Computed values

Crystal	Space group	Functional	Calculated band gap [eV]	experiment
zinc-blende AlP	F-43m	DD-r²SCANH	2.59	band gap = 2.45 eV (zincblende, 298 K, indirect)
YSbSe3	Cmc21	r2SCAN	1.95	-
ZnSnSe3	C2221	HSE06	1.84	-
HfTaO3N	Amm2	HSE06	3.49	Ta0.5Hf0.5N0.5O1.5 (alloy, P21/c): band gap = 2.27 eV (diffuse reflectance)
Sn2TiCd9Na6O18	C2	HSE06	2.31	-
AgK4Te3	I4/mcm	HSE06	0.00	-
AlCu3GeS5	P21	r2SCAN	0.66	-
Sn4Ag6PdSi6As12	I-43m	r2SCAN	0.30	-
Ca2Tl2O5	C2/m	r2SCAN	1.01	-
ordered Cd0.5Zn0.5O	Pmc21	HSE06	1.60	-
Zn3Tl2S4	Ibam	DD-r²SCANH with spin-orbit coupling	2.39	-
ZrLi2N2	P-3m1	HSE06	2.77	-
MgHBr	C2/m	r²SCAN+rVV10	3.67	-
Sb2TeSe2	R3m	HSE06	0.64	-
Al5Ba2RbSi3O16	P1	r2SCAN	5.03	-
GaI	Cmcm	r²SCAN+rVV10	0.69	-
IrZnSbSeS	Pca21	HSE06	2.08	-
Au7Rb3	Cmmm	r2SCAN	0.00	-
ZnNb4Se8	F-43m	HSE06	0.60	-
ScCsSe2	R-3m	r²SCAN+rVV10	1.61	-
ZrBr2	R-3m	HSE06	1.10	-
Nb2CaO4	Pbcm	r2SCAN	1.62	-
SnTi3O8	Immm	DD-r²SCANH with spin-orbit coupling	3.68	-
HfTiOs2	Fm-3m	r2SCAN	0.00	-
LaPb4KSe6	I41/amd	HSE06	1.50	-
ZnYO2F	R3m	r2SCAN	3.96	-
alpha-Ta2SrO6	-	HSE06	4.86	band gap = 4.4 eV (orthorhombic)
SnPd3Cs2Se6	R-3m	HSE06	1.54	-
S10As8O12	Cm	HSE06+D3	1.47	-
KFeS2	P21/c	HSE06	2.51	KFeS2 (C2/c): band gap = 0.35 eV
CuSi2N3	Cmc21	HSE06	3.48	-
Ni12Al7	R-3	r2SCAN	0.00	-